Simulation summary

compound  space group  case  observed  theory  remark  result
VRu3  Pmm2  -  -  HISS  -  DOS within ~0.2 eV of E_F 0.658 states/eV per atom; mean magnitude of the group velocity on the Fermi surface 4.373 10⁵ m/s
YK2O6I  Fm-3m, No. 225  +3% (001) biaxial strain  -  DD-PBE0  -  theoretical electronic band gap 5.21 eV
magnesium sesquicarbide  Pnnm, No. 58  -2.4% (001) biaxial strain  -  LDA  without LO-TO splitting  highest-frequency Γ mode without LO–TO splitting 1806 cm^-1
BiNaSe2  R3m, No. 160  -  -  WC  -  ΔE_f -0.70 eV/atom
ordered CoNiAs0.25P0.75  I4mm, No. 107  -  -  r²SCAN  without LO-TO splitting  highest-frequency Γ mode without LO–TO splitting 473 cm^-1
AgAuPtPd2La  Cm, No. 8  -  -  BEEF-vdW  -  DOS within ~0.4 eV of E_F 0.530 states/eV per atom; mixing enthalpy with respect to Imm2 LaPd2Pt2Ag and Imm2 LaPd2Au2Ag 0.379 meV atom⁻¹
TaVGe4  P-1, No. 2  -  -  HSE06  -  theoretical electronic band gap 0.00 eV
AlNiFeTi  F-43m, No. 216  +1.5% (001) biaxial strain  -  r²SCAN  -  theoretical electronic band gap 0.00 eV
β-magnesium chloride  P-3m1, No. 164  -  volume = 22.68 Å³/atom (diffraction)  r2SCAN+D3(BJ)  -  V/N 21.8 Å^3/atom
ScLa3Se4O4  C2, No. 5  -  -  r²SCAN  -  V/N 19.7 Å^3/atom
ordered HgSe0.75S0.25  Amm2, No. 38  at 4 GPa  -  r²SCAN  -  lowest ω_opt(Γ) (< 0 if imaginary) -30.03 cm^-1
In3Hf  Fmmm, No. 69  -  -  r2SCAN+SOC  -  DOS within ~0.4 eV of E_F 0.332 states/eV per atom